Simulation summary

r2SCAN run on tetragonal AgCuCrF6 (P42nm) finished: net moment = 0.22 μB/atom
PBEsol run on monoclinic CrMnB8 (C2/m), +0.5% equibiaxial strain in (001) finished: net moment = 0.05 μB/atom
r2SCAN run on Si7Ge (Cm) finished: lattice constant a = 14.37 Å, lattice constant b = 3.847 Å, lattice constant c = 6.662 Å, density = 2.740 g/cm³, mean distance to the nearest neighbour = 2.355 Å, β of the conventional cell = 117.6 °
AM05 run on trigonal Ga3PAs2 (P3m1) finished: volume = 22.3 Å³/atom
PBEsol run on hexagonal Be (P63/mmc), -0.8% equibiaxial strain in (0001) (remark: without LO-TO splitting) finished: top optical phonon = 705 cm-1
PBEsol run on trigonal InAlPSb (P3m1), +2.25% equibiaxial strain in (11-20) (remark: without LO-TO splitting) finished: top optical phonon = 384 cm-1
TASK run on WMo3S6Se2 (Cm) finished: mean electron mass = 0.67 m_e
revPBE run on CdCu3O4 (P3m1) finished: density of states within about 0.2 eV of the Fermi level = 0.978 states/eV per atom, spin polarisation near the Fermi level = -24.05 %, largest spin moment on one atom = 0.390 μB
rev-vdW-DF2 run on monoclinic Sn4SSe2Te (Pm) finished: volume = 28.1 Å³/atom
r2SCANh run on CdMgV2O7 (C2) finished: calculated band gap = 3.87 eV
PET-OMat-S+D3(BJ) (machine-learned potential) run on AlGa2N3 (Cmc21), +3.6% uniaxial strain along [010] finished: energy relative to the unstrained cell = 13.28 meV/atom, uniaxial stress, positive in tension = 10.63 GPa
rev-vdW-DF2 run on trigonal Ga4B2N3P3 (P3m1) finished: energy of formation = -0.16 eV/atom
PBEsol run on monoclinic Ge2SiN4 (Cc), +1.5% equibiaxial strain in (001) finished: longest distance from N to its first shell of neighbours = 1.885 Å, strain normal to the (001) plane = -0.928 %
PBE run on cubic CdZnIn4O8 (F-43m) (remark: doubtful) finished: hole mass (harmonic mean over directions) = 3.616 m_e
PET-OMat-S (machine-learned potential) run on trigonal CoNiCu2 (P3m1), -2% equibiaxial strain in (0001) finished: energy relative to the unstrained cell = 10.65 meV/atom, mean in-plane stress, positive in tension = -7.966 GPa
PBE run on rhombohedral RuCo3Si4 (R3), +1.5% equibiaxial strain in (0001) finished: strain normal to the (0001) plane = -1.164 %
PBE run on tetragonal CaZn2Pb2 (P4/nmm), lattice fixed to that of CaZn2Ge2 finished: density of states within about 0.2 eV of the Fermi level = 0.199 states/eV per atom
PBE run on orthorhombic CsSnI2Br (Imma), ordered, space group C2/m finished: mean electron mass = 0.11 m_e
HSE06@PBE run on β-TaNO (P21/c) finished: calculated band gap = 3.31 eV; vs experiment: band gap 2.5 eV
r2SCAN+SOC run on orthorhombic Ba10InAl10Pb (Pmm2) finished: density of states within about 0.4 eV of the Fermi level = 0.507 states/eV per atom
rev-vdW-DF2 run on tetragonal Si5C4Ge (I-4), +0.5% equibiaxial strain in (001) finished: calculated smallest direct gap = 1.160 eV
r2SCAN run on CuCo2S4 (Fd-3m) finished: lowest optical phonon at the zone centre (negative if imaginary) = 139.7 cm⁻¹
HSEsol run on hexagonal LiNbO2 (P63/mmc), -3.6% uniaxial deformation along [0001] finished: calculated smallest direct gap = 2.338 eV
PBEsol run on orthorhombic TaMoIr3Co3 (Amm2), +1.5% biaxial (010) strain at constant perpendicular cell length finished: density of states within about 0.2 eV of the Fermi level = 0.759 states/eV per atom, energy relative to the unstrained cell = 13.32 meV/atom, mean in-plane stress, positive in tension = 10.66 GPa
PBE run on rhombohedral NaBiO2 (R-3m) finished: mean electron mass = 0.34 m_e
optB88-vdW run on trigonal WSSe (P-3m1) finished: lowest optical phonon at the zone centre (negative if imaginary) = 24.85 cm⁻¹
r2SCAN run on delta-WN finished: lowest optical phonon at the zone centre (negative if imaginary) = 469.9 cm⁻¹
PET-OMat-S (machine-learned potential) run on W2MoO9 (P4/mmm) (remark: without LO-TO splitting) finished: top optical phonon = 945 cm-1
r2SCAN+rVV10 run on high quartz (SiO2) finished: calculated smallest direct gap = 6.115 eV; vs experiment: SiO2 (P42/mnm): optical gap 8.75 eV (single crystal, 290 K, optical absorption threshold)
PBE run on rhombohedral Mg4Zn3O7 (R-3m), +2.4% biaxial (0001) strain at constant perpendicular cell length finished: calculated smallest direct gap = 1.692 eV
PET-OMat-S (machine-learned potential) run on CuCo2AuSn2 (P-3m1) finished: shear modulus (Hill average) = 24.91 GPa, Young's modulus (Hill average) = 70.29 GPa, elastic constant C11 = 206.4 GPa, elastic constant C12 = 117.1 GPa, elastic constant C13 = 84.29 GPa, elastic constant C33 = 201.8 GPa
PET-OMAD-S (machine-learned potential) run on hexagonal MoSn2 (P6222) finished: bulk modulus = 134 GPa